At the PET-OMat-S+D3(BJ) (machine-learned potential) level, In2PBr (space group Pmn21) shows a bulk modulus of 16 GPa.
According to DFT (PBEsol), Li2AgCd intermetallic (space group F-43m) has a bulk modulus of 49 GPa.
At the PET-OMat-S (machine-learned potential) level, ordered CdTe0.5S0.5 (space group P-4m2) shows a bulk modulus of 43 GPa.
According to GFN1-xTB (tight binding), Al5GaP3As3 (space group P31m) has a bulk modulus of 68 GPa.
According to PET-MAD-S 1.6 (machine-learned potential), ordered Sr0.5Ca0.5Mg2 (space group P63mc) has a bulk modulus of 26 GPa.
At the PBE+D3 level, ordered Mg0.75Zn0.25Se (space group Pm-3m) shows a bulk modulus of 67 GPa.
According to DFT (PBEsol), Ga3Al2P3As2 (space group Imm2) has a bulk modulus of 79 GPa.
When Mn2Fe3 (alloy, Fm-3m) is measured, the bulk modulus is 123 GPa (293 K, ultrasonic pulse-echo overlap). At the MEAM (force field) level, Mn2Fe3 intermetallic (space group C2/m) shows a bulk modulus of 153 GPa.